{"compound": "Zr2Si(101)/ZnGa2Se4(100) interface", "method": "r2SCAN+rVV10", "remark": "this method failed a lab check: work of separation", "W_sep [J m⁻²]": 2.19}
{"compound": "SrCaSi(001)/SnS2(0001) heterointerface", "method": "r2SCAN+rVV10 with HSE06 band edges", "valence band offset of the film with respect to the substrate [eV]": 1.81, "conduction band offset of the film with respect to the substrate [eV]": 0.363}
{"compound": "2D heterostructure WSi2N4/MoSi2N4", "method": "HSE06 with r2SCAN's spin-orbit shift", "theoretical bandgap of the bottom layer [eV]": 2.40, "theoretical bandgap of the top layer [eV]": 2.73}
{"compound": "VSe2 contact to ML SnSe", "method": "r2SCAN+rVV10 with HSE06 band edges", "remark": "this method failed a lab check: a barrier's change between two contacts, against spectra", "barrier height Φ_Bn [eV]": 1.42, "barrier height Φ_Bp [eV]": 0.121}
{"compound": "Al(111)/GeSb2Te4(0001) interface", "method": "r2SCAN+rVV10", "shortest film–substrate distance [angstrom]": 2.86, "interface dipole barrier [eV]": -0.265}
{"compound": "CoSi2(110)/HoNiSb(110) interface", "method": "r2SCAN+rVV10", "remark": "this method failed a lab check: work of separation", "W_sep [J m⁻²]": 2.53}
{"compound": "MoB(001)/WC(10-10) interface", "method": "r2SCAN+rVV10", "W_sep [J m⁻²]": 4.96, "shortest film–substrate distance [angstrom]": 1.63, "ΔΦ (film relative to the substrate) [eV]": -0.775}
{"compound": "CoSn(0001)/YRh2(111) interface", "method": "r2SCAN+rVV10", "W_sep [J m⁻²]": 3.73, "shortest film–substrate distance [angstrom]": 2.47, "ΔΦ (film relative to the substrate) [eV]": 1.37}
{"compound": "AuIn3O6", "space_group": "P-1", "method": "r²SCAN", "net magnetic moment μ [μ_B/atom]": 0.00}
{"compound": "bcc W(100)/HfS2(0001) interface, lattice match 2", "method": "r2SCAN+rVV10", "shortest film–substrate distance [angstrom]": 2.38, "interface dipole barrier [eV]": -0.814}
{"compound": "PtTa deposited on a-ZrO2", "method": "r²SCAN", "remark": "a learned potential made the glass; this method failed a lab check: effective work function on HfO₂", "effective work function [eV]": 4.17}
{"compound": "FePt(100)/Te(10-10) interface", "method": "r2SCAN+rVV10", "remark": "this method failed a lab check: work of separation", "W_sep [J m⁻²]": 2.24}
{"compound": "I4/mmm TiAl3(001) on Fm-3m K2Se(111), fit 3", "method": "r2SCAN+rVV10", "shortest film–substrate distance [angstrom]": 2.73, "interface dipole barrier [eV]": 3.83}
{"compound": "BaZrN2", "space_group": "P4/nmm", "lab value": "band gap = 1.97 eV (polycrystal, optical absorption edge)", "method": "DD-r2SCANH with spin-orbit coupling", "theoretical energy band gap [eV]": 2.30}
{"compound": "ThN(100) on a Lu2Si2O7(110) substrate", "method": "r2SCAN+rVV10 with HSE06 band edges", "remark": "this method failed a lab check: a barrier's change between two metals on one substrate", "barrier height Φ_Bn [eV]": 1.15, "barrier height Φ_Bp [eV]": 5.57}
{"compound": "VIr3(110)/Rh2P(110) interface", "method": "r2SCAN+rVV10", "W_sep [J m⁻²]": 4.65, "shortest film–substrate distance [angstrom]": 2.38, "ΔΦ (film relative to the substrate) [eV]": -0.188}
{"compound": "Sr2CuO2Br2 (2L)", "method": "r2SCAN+rVV10", "work of separation W_sep [J m⁻²]": 0.309, "in-plane interlayer spring constant per unit area (k_∥) [GPa/nm]": 36.0, "z_min(upper-layer nuclei) − z_max(lower-layer nuclei) [angstrom]": 2.54}
{"compound": "chalcopyrite CdSiAs2", "space_group": "I-42d", "method": "derived from HSE06 and from an estimate of the branch point (r2SCAN)", "shifted branch-point energy relative to the valence band maximum [eV]": 0.41}
{"compound": "2D heterostructure CdCl2/CdPSe3", "method": "r2SCAN+rVV10 with HSE06 band edges", "remark": "this method failed a lab check: barrier for holes", "valence band offset of the bottom layer with respect to the top layer [eV]": 2.76}
{"compound": "Ca3SnO(110)/GaP(110) interface", "method": "r2SCAN+rVV10", "W_sep [J m⁻²]": 1.10, "shortest film–substrate distance [angstrom]": 2.71, "interface dipole barrier [eV]": -2.18}
{"compound": "Pm-3m ScAl3(111) on Pna21 MgGeN2(010)", "method": "r2SCAN+rVV10 with HSE06 band edges", "remark": "this method failed a lab check: a barrier's change between two metals on one substrate", "barrier height Φ_Bn [eV]": 1.43, "barrier height Φ_Bp [eV]": 2.74}
{"compound": "monoclinic AsTeSe2", "space_group": "C2/c", "method": "r2SCAN+D4", "formation energy from the elements [eV atom⁻¹]": -0.04}
{"compound": "TaN(10-10) (P-6m2) on an YAlO3(100) substrate", "method": "r2SCAN+rVV10 with HSE06 band edges", "remark": "this method failed a lab check: a barrier's change between two metals on one substrate", "barrier height Φ_Bn [eV]": 4.02, "barrier height Φ_Bp [eV]": 3.34}
{"compound": "R-3m NaHF2(01-12) on Fd-3m Si(111)", "method": "r2SCAN+rVV10", "shortest film–substrate distance [angstrom]": 1.49}
{"compound": "P-3m1 Ge2As2Te5(0001) on F-43m GaAs(111)A, fit 2", "method": "r2SCAN+rVV10", "W_sep [J m⁻²]": 0.445, "shortest film–substrate distance [angstrom]": 2.97, "interface dipole barrier [eV]": -0.292}
{"compound": "rock salt-type SrO(001) with an Ir(001) overlayer", "method": "r2SCAN+rVV10 with HSE06 band edges", "barrier height Φ_Bn [eV]": 2.60}
{"compound": "MgSc2S4(110)/InP(110) heterointerface", "method": "r2SCAN+rVV10 with HSE06 band edges", "valence band offset of the film with respect to the substrate [eV]": -0.653, "conduction band offset of the film with respect to the substrate [eV]": 0.573}
{"compound": "Cs2PtC2(10-10)/TiO2(101) (I4_1/amd) heterointerface", "method": "r2SCAN+rVV10 with HSE06 band edges", "valence band offset of the film with respect to the substrate [eV]": 3.22, "conduction band offset of the film with respect to the substrate [eV]": 1.15}
{"compound": "Bi2O2Se(101)/AgCu2PS4(010) interface", "method": "r2SCAN+rVV10", "W_sep [J m⁻²]": 0.429, "shortest film–substrate distance [angstrom]": 2.04, "interface dipole barrier [eV]": -0.900}
{"compound": "2D heterostructure PtSeTe/PtSTe", "method": "r2SCAN+rVV10", "E_bind [meV/Å²]": 14.1, "d_int [angstrom]": 3.85, "interfacial dipole step ΔV [eV]": 0.0171}
{"compound": "PbBr2(001)/CdP2(010) heterointerface", "method": "r2SCAN+rVV10 with HSE06 band edges", "valence band offset of the film with respect to the substrate [eV]": -2.09, "conduction band offset of the film with respect to the substrate [eV]": -0.692}
{"compound": "Fm-3m PbS(110) on F-43m NdPdBi(110), fit 2", "method": "r2SCAN+rVV10 with HSE06 band edges", "remark": "4f levels left out", "valence band offset of the film with respect to the substrate [eV]": -0.931, "conduction band offset of the film with respect to the substrate [eV]": -0.701}